Crystal & Space group & Case & Functional & Remark & Atomic volume [Å3/atom] & lab value \\
\hline
Cu₂AuAl & Fm3̄m, No. 225 & at 2.5 GPa & PET-OMat-S (machine-learned potential) & - & 14 & - \\
NbZrCrN3 & P3m1 & - & PBE & - & 11 & - \\
SiO₂ & P2₁3, No. 198 & - & Tersoff (force field) & - & 16 & volume = 15.29 Å³/atom (diffraction) \\
Li3As & P6/mmm & - & LDA & - & 20 & Li3As (P63/mmc): volume = 16.27 Å³/atom (diffraction) \\
In₆GaSb₇ & R3m, No. 160 & -1.6% biaxial strain in the (0001) plane & PBE & - & 35 & - \\
Tl₃SbCl₆ & Fm3̄m, No. 225 & - & PET-OMat-S (machine-learned potential) & - & 36 & - \\
V3Ru & Fm-3m & - & PBEsol & - & 13 & - \\
Mg₃PAs & Pmm2, No. 25 & - & PET-OMat-S (machine-learned potential) & - & 23 & - \\
GeSi₇ & I4̄2m, No. 121 & -1% biaxial strain in the (001) plane & PBE & - & 21 & - \\
WSiC₂ & Pmn2₁, No. 31 & +0.75% biaxial strain in the (010) plane & PET-OMAD-S (machine-learned potential) & - & 12 & - \\
Mn₃ZnN & Pm3̄m, No. 221 & - & MACE-MPA-0 (machine-learned potential) & not the ground state & 11 & volume = 11.88 Å³/atom (diffraction) \\
diamond cubic Si & - & - & revTPSS & - & 20 & volume = 20.02 Å³/atom (diffraction) \\